{"compound": "Mg4SiGeO8", "space_group": "F-43m", "system": "-0.75% biaxial strain in the (001) plane", "method": "TASK", "calculated E_g^dir [eV]": 6.122}
{"compound": "CdP2", "space_group": "Pna21, orthorhombic", "system": "at 1 GPa", "method": "GLLB-SC", "calculated E_g^dir [eV]": 2.696, "observed": "CdP2 (P43212) at ambient pressure: band gap = 2.02 eV (single crystal, 293 K)"}
{"compound": "La2GeBr2", "space_group": "P-3m1, trigonal", "method": "rev-vdW-DF2+SOC", "calculated E_g^dir [eV]": 0.381}
{"compound": "Mg3Hg4Se2Te5", "space_group": "R3m, rhombohedral", "system": "-1.6% uniaxial strain along [0001]", "method": "HSE06 hybrid DFT", "calculated E_g^dir [eV]": 0.608, "strain energy per atom [meV per atom]": 1.402, "axial stress under uniaxial loading (tensile positive) [GPa]": -0.872}
{"compound": "C2N2S3", "space_group": "Pnma, orthorhombic", "system": "on the lattice of C2N2Se3", "method": "DD-RSH-CAM", "calculated E_g^dir [eV]": 5.571}
{"compound": "Na2TlAsO4", "space_group": "I-42m, tetragonal", "method": "DSH", "calculated E_g^dir [eV]": 5.835}
{"compound": "ordered PbS0.75Te0.25", "space_group": "C2/m, monoclinic", "method": "DFT (PBEsol)", "calculated E_g^dir [eV]": 0.353}
{"compound": "gamma-Bi2Sn2O7", "system": "+1% biaxial strain in the (110) plane", "method": "DD-r2SCANH", "calculated E_g^dir [eV]": 4.606}